First-principles data

LaSbTe(100) surface in P4/nmm, 10.9 Å film by DFT (PBEsol) → calculated band-gap energy 0.0 eV
In$_{2}$NSb(11$\bar{2}$0) surface in R3m, 7.8 Å film by RPBE → calculated band-gap energy 0.0 eV
V2RuCoGe2(100) in Pmn21, 3.8 Å film by DFT (PBEsol) → calculated band-gap energy 0.0 eV
orthorhombic NiGe in Pnma, (100) surface, 10.6 Å film by WC → calculated band-gap energy 0.0 eV
NiCuIn in P3m1, (11-20) surface, 4.2 Å film by DFT (PBE) → calculated band-gap energy 0.0 eV
AgP2BiSe6 in R-3 by PBE+D3(BJ) → calculated band-gap energy 1.2 eV; vs experiment: band gap = 1.6 eV (an indirect gap, at 20 K, by optical transmission, on a thin flake)
wurtzite ZnS(11$\bar{2}$0) surface in P6$_{3}$mc, 7.6 Å film by HSE06@PBE → calculated band-gap energy 3.9 eV; vs experiment: bulk ZnS (P63mc): band gap = 3.87 eV
VSbO$_{5}$ in Pm by PBE0 → calculated band-gap energy 2.4 eV
In$_{2}$Te$_{5}$ in I4/m by HSE06@PBE → calculated band-gap energy 1.2 eV
AgHF$_{2}$(11$\bar{2}$0) surface in R$\bar{3}$m, 3.7 Å film by HSE06@PBE → calculated band-gap energy 4.5 eV
chalcopyrite BeSiAs$_{2}$ in I$\bar{4}$2d by HSE06@PBE → calculated band-gap energy 1.7 eV
B1 RbCl(001) surface, 13.4 Å film by r2SCAN meta-GGA → calculated band-gap energy 5.5 eV; vs experiment: bulk RbCl (NaCl type, Fm-3m): band gap = 8.2 eV
YAl$_{3}$N$_{4}$ in Cm by HSE06 hybrid DFT → calculated band-gap energy 3.6 eV
TiSiC$_{2}$(11$\bar{2}$0) surface in P3m1, 8.1 Å film by DFT (PBE) → calculated band-gap energy 1.0 eV
MoSeTe in P6$_{3}$mc, two-dimensional crystal, 2 layers by PBE0 → calculated band-gap energy 1.7 eV
ScZnAlO$_{4}$ in R3m by HSE06 hybrid DFT → calculated band-gap energy 5.1 eV
Au$_{3}$Zn in Pm$\bar{3}$m by DFT (PBE) → calculated band-gap energy 0.0 eV
ordered In$_{0.4}$Ga$_{0.2}$Al$_{0.4}$As(010) surface in Cm, 4.1 Å film by DFT-LDA → calculated band-gap energy 1.7 eV
Al$_{2}$Ga$_{4}$As$_{3}$I$_{3}$ in Cm by rVV10 → calculated band-gap energy 0.0 eV
SnSi2Ge3 in Imm2, (010) surface, 6.1 Å film, hydrogen-capped by LAK → calculated band-gap energy 1.4 eV
θ-Al$_{2}$O$_{3}$(110) surface in C2/m, 11.3 Å film by HSE06@PBE → calculated band-gap energy 4.5 eV; vs experiment: bulk Al2O3 (θ, C2/m): band gap = 7.4 eV
corundum-type Ga$_{2}$O$_{3}$(0001) surface, 13.4 Å film by HSE06@PBE → calculated band-gap energy 4.5 eV; vs experiment: bulk Ga2O3 (α, corundum, R-3c): band gap = 5.1 eV
2H-SnS$_{2}$ in P$\bar{3}$m1, two-dimensional crystal, 2 layers by HSE06@PBE → calculated band-gap energy 2.3 eV; vs experiment: SnS2 (P-3m1): band gap = 2.27 eV (monolayer)
Ca$_{2}$F$_{3}$Cl in R3m by DFT (PBEsol) → calculated band-gap energy 6.0 eV